First-principles data

## Pb4SnSTe4 [I4/mmm], -1.6% uniaxial strain along [001]
HSE results
unit-cell edge length a: 4.539 Å
lattice constant c: 31.34 Å
mass density: 7.663 g/cm^3
average nearest-neighbor distance ⟨dNN⟩: 3.065 Å
shortest Sn–X distance (X in the first shell): 3.078 Å
longest Sn bond length in the first coordination shell: 3.210 Å

## TaMoIr2Co4 [Cmmm], -1.5% uniaxial strain along [001]
GGA-PBEsol results
unit-cell edge length a: 7.311 Å
length of lattice vector b: 7.452 Å
lattice constant c: 3.644 Å
mass density: 15.00 g/cm^3
average nearest-neighbor distance ⟨dNN⟩: 2.573 Å
shortest Co–X distance (X in the first shell): 2.562 Å

## C4HN5 [P21/c], at 4 GPa
r2SCAN+D3(BJ) results
unit-cell edge length a: 5.817 Å
length of lattice vector b: 9.725 Å
lattice constant c: 7.338 Å
mass density: 1.906 g/cm^3
average nearest-neighbor distance ⟨dNN⟩: 1.194 Å
shortest C–X distance (X in the first shell): 1.152 Å
measured: C4HN5 (P21/c): a = 6.016, b = 11.217, c = 7.562 Å (single crystal, 200 K, single-crystal X-ray diffraction, on the paper's own axes)

## S2Se2SnV [Pm, No. 6]
rev-vdW-DF2 results
unit-cell edge length a: 5.764 Å
length of lattice vector b: 3.526 Å
lattice constant c: 6.479 Å
mass density: 4.941 g/cm^3
average nearest-neighbor distance ⟨dNN⟩: 2.449 Å
lattice angle β of the conventional cell: 91.19 deg

## BiMgN4SbZn [Pc, No. 7], ε_biax = +2% in the (001) plane
r²SCAN results
unit-cell edge length a: 5.684 Å
length of lattice vector b: 5.955 Å
lattice constant c: 9.080 Å
mass density: 6.602 g/cm^3
average nearest-neighbor distance ⟨dNN⟩: 2.067 Å
shortest Sb–X distance (X in the first shell): 1.999 Å

## Ge4NbTa2Ti3 [Amm2, No. 38]
r²SCAN results
unit-cell edge length a: 3.497 Å
length of lattice vector b: 9.586 Å
lattice constant c: 9.652 Å
mass density: 9.125 g/cm^3
average nearest-neighbor distance ⟨dNN⟩: 2.575 Å
shortest Nb–X distance (X in the first shell): 2.623 Å

## AlB2 [P6/mmm, No. 191]
r²SCAN results
unit-cell edge length a: 2.994 Å
lattice constant c: 3.267 Å
mass density: 3.181 g/cm^3
average nearest-neighbor distance ⟨dNN⟩: 1.945 Å
shortest Al–X distance (X in the first shell): 2.379 Å
longest Al bond length in the first coordination shell: 2.379 Å
measured: a = 3, c = 3.24 Å (hexagonal), density = 3.19 g/cm³ (hexagonal, X-ray)

## Cl4PbRb2 [C2/m, No. 12]
GGA-PBEsol results
unit-cell edge length a: 13.21 Å
length of lattice vector b: 4.288 Å
lattice constant c: 8.759 Å
mass density: 3.886 g/cm^3
average nearest-neighbor distance ⟨dNN⟩: 2.987 Å
lattice angle β of the conventional cell: 116.5 deg

## Al2OTi6 [P-3m1, No. 164], pressurized to 9 GPa
r²SCAN results
unit-cell edge length a: 5.672 Å
lattice constant c: 4.588 Å
mass density: 4.640 g/cm^3
average nearest-neighbor distance ⟨dNN⟩: 2.224 Å
shortest Ti–X distance (X in the first shell): 2.067 Å
longest Ti bond length in the first coordination shell: 2.067 Å

## C18H8B2N4O4 [P-1, No. 2], pressurized to 2 GPa
r2SCAN+D3(BJ) results
unit-cell edge length a: 5.516 Å
length of lattice vector b: 5.745 Å
lattice constant c: 12.18 Å
mass density: 1.710 g/cm^3
average nearest-neighbor distance ⟨dNN⟩: 1.193 Å
shortest H–X distance (X in the first shell): 1.076 Å
measured: C18H8B2N4O4 (P-1): a = 5.962, b = 6.024, c = 12.686 Å (single crystal, 173 K, single-crystal X-ray diffraction, on the paper's own axes)

## Au2CdGeS4 [Pmn2_1, No. 31]
r²SCAN results
unit-cell edge length a: 7.873 Å
length of lattice vector b: 7.204 Å
lattice constant c: 6.587 Å
mass density: 6.287 g/cm^3
average nearest-neighbor distance ⟨dNN⟩: 2.297 Å

## Co2FeNi2Pt [Cm, No. 8]
r²SCAN results
unit-cell edge length a: 10.82 Å
length of lattice vector b: 3.621 Å
lattice constant c: 7.197 Å
mass density: 11.45 g/cm^3
average nearest-neighbor distance ⟨dNN⟩: 2.496 Å
lattice angle β of the conventional cell: 90.00 deg

## Ge3Se3SnTe [Amm2, No. 38], ε_biax = +1% in the (100) plane
HSE results
unit-cell edge length a: 4.084 Å
length of lattice vector b: 8.301 Å
lattice constant c: 11.98 Å
mass density: 5.734 g/cm^3
average nearest-neighbor distance ⟨dNN⟩: 2.687 Å
shortest Se–X distance (X in the first shell): 2.555 Å

## AlCu3Pt2TaTi [Pmm2, No. 25], ε_biax = -1% in the (001) plane
r²SCAN results
unit-cell edge length a: 3.821 Å
length of lattice vector b: 3.867 Å
lattice constant c: 7.687 Å
mass density: 12.23 g/cm^3
average nearest-neighbor distance ⟨dNN⟩: 2.595 Å
shortest Al–X distance (X in the first shell): 2.582 Å

## INaO2 [C2/c, No. 15]
GGA-PBEsol results
unit-cell edge length a: 6.657 Å
length of lattice vector b: 6.578 Å
lattice constant c: 6.752 Å
mass density: 4.672 g/cm^3
average nearest-neighbor distance ⟨dNN⟩: 2.026 Å
lattice angle β of the conventional cell: 119.0 deg

## WNiP [P-62m]
r²SCAN results
unit-cell edge length a: 5.790 Å
lattice constant c: 3.770 Å
mass density: 12.45 g/cm^3
average nearest-neighbor distance ⟨dNN⟩: 2.288 Å
shortest W–X distance (X in the first shell): 2.400 Å
longest W bond length in the first coordination shell: 3.019 Å

## CuAg2NbS3Te [Cm], Cm order with 67% unlike pairs
HSE results
unit-cell edge length a: 8.473 Å
length of lattice vector b: 8.900 Å
lattice constant c: 5.741 Å
mass density: 4.581 g/cm^3
average nearest-neighbor distance ⟨dNN⟩: 2.403 Å

## GaOSe [P1, No. 1]
GGA-PBEsol results
remark: doubtful: the k-mesh, or the interpolation on it, may be too coarse
unit-cell edge length a: 3.132 Å
length of lattice vector b: 5.279 Å
lattice constant c: 6.040 Å

## C2GeSi [R3m, No. 160]
r2SCAN+rVV10 results
unit-cell edge length a: 2.909 Å
lattice constant c: 39.47 Å
mass density: 4.297 g/cm^3
average nearest-neighbor distance ⟨dNN⟩: 1.842 Å
shortest C–X distance (X in the first shell): 1.510 Å
longest C bond length in the first coordination shell: 1.878 Å

## MoO12W3 [Pmmm, No. 47]
r²SCAN results
unit-cell edge length a: 3.804 Å
length of lattice vector b: 5.381 Å
lattice constant c: 10.76 Å
mass density: 6.330 g/cm^3
average nearest-neighbor distance ⟨dNN⟩: 1.901 Å

## Ca3Au2Zn2Sb4 [P-3m1], -2.4% biaxial strain in the (0001) plane
r²SCAN results
unit-cell edge length a: 4.478 Å
lattice constant c: 15.88 Å
mass density: 6.817 g/cm^3
average nearest-neighbor distance ⟨dNN⟩: 2.805 Å
shortest Sb–X distance (X in the first shell): 2.616 Å
longest Sb bond length in the first coordination shell: 2.788 Å

## CaCuO2 [P2_1/m, No. 11], pressurized to 6 GPa
r²SCAN results
unit-cell edge length a: 3.391 Å
length of lattice vector b: 4.356 Å
lattice constant c: 6.609 Å
mass density: 4.832 g/cm^3
average nearest-neighbor distance ⟨dNN⟩: 1.944 Å
shortest Cu–X distance (X in the first shell): 1.845 Å

## O5PW [C2/c, No. 15]
r²SCAN results
unit-cell edge length a: 7.128 Å
length of lattice vector b: 7.846 Å
lattice constant c: 7.268 Å
mass density: 5.426 g/cm^3
average nearest-neighbor distance ⟨dNN⟩: 1.631 Å
lattice angle β of the conventional cell: 117.4 deg

## CuNSTi [R-3m, No. 166], pressurized to 8 GPa
r²SCAN results
unit-cell edge length a: 3.447 Å
lattice constant c: 28.37 Å
mass density: 5.375 g/cm^3
average nearest-neighbor distance ⟨dNN⟩: 2.117 Å
shortest Ti–X distance (X in the first shell): 1.979 Å
longest Ti bond length in the first coordination shell: 2.019 Å

## Cs2ZnSi [Cmcm], -2% biaxial strain in the (001) plane
HSE results
unit-cell edge length a: 11.42 Å
length of lattice vector b: 7.840 Å
lattice constant c: 6.792 Å
mass density: 3.924 g/cm^3
average nearest-neighbor distance ⟨dNN⟩: 3.062 Å
shortest Cs–X distance (X in the first shell): 3.754 Å

## AgS2Sb [Pnma, No. 62]
HSE results
unit-cell edge length a: 6.292 Å
length of lattice vector b: 3.882 Å
lattice constant c: 15.68 Å
mass density: 5.096 g/cm^3
average nearest-neighbor distance ⟨dNN⟩: 2.488 Å
shortest Ag–X distance (X in the first shell): 2.553 Å
measured: AgS2Sb (miargyrite, C2/c): density = 5.25 g/cm³

## Co2NiPtTi2W2 [Cmmm, No. 65], ε_biax = -1% in the (001) plane
r²SCAN results
unit-cell edge length a: 7.267 Å
length of lattice vector b: 7.476 Å
lattice constant c: 3.944 Å
mass density: 12.94 g/cm^3
average nearest-neighbor distance ⟨dNN⟩: 2.560 Å
shortest Pt–X distance (X in the first shell): 2.606 Å

## Fe2Mg2OTe3 [P-4m2, No. 115], magnetic configuration: parallel
GGA-PBEsol results
unit-cell edge length a: 4.000 Å
lattice constant c: 11.07 Å
mass density: 5.241 g/cm^3
average nearest-neighbor distance ⟨dNN⟩: 2.351 Å

## Ag5LaSe4 [C2/m, No. 12], ε_biax = -1.6% in the (100) plane
r²SCAN results
unit-cell edge length a: 8.809 Å
length of lattice vector b: 14.16 Å
lattice constant c: 4.330 Å
mass density: 6.823 g/cm^3
average nearest-neighbor distance ⟨dNN⟩: 2.693 Å
shortest La–X distance (X in the first shell): 3.024 Å

## Ag8CaSr3 [C2, No. 5], pressurized to 1 GPa
r²SCAN results
unit-cell edge length a: 8.907 Å
length of lattice vector b: 8.172 Å
lattice constant c: 8.925 Å
mass density: 6.599 g/cm^3
average nearest-neighbor distance ⟨dNN⟩: 2.929 Å
shortest Ag–X distance (X in the first shell): 2.753 Å

## Ag2Pt6Zn [Fmmm, No. 69], ε_biax = +1.2% in the (001) plane
r²SCAN results
unit-cell edge length a: 3.953 Å
length of lattice vector b: 11.92 Å
lattice constant c: 11.88 Å
mass density: 17.23 g/cm^3
average nearest-neighbor distance ⟨dNN⟩: 2.770 Å
shortest Ag–X distance (X in the first shell): 2.778 Å

## Au3W [Pmmn, No. 59], -0.75% strain applied along the [010] axis
r²SCAN results
unit-cell edge length a: 4.670 Å
length of lattice vector b: 5.961 Å
lattice constant c: 4.845 Å
mass density: 19.08 g/cm^3
average nearest-neighbor distance ⟨dNN⟩: 2.770 Å
shortest W–X distance (X in the first shell): 2.795 Å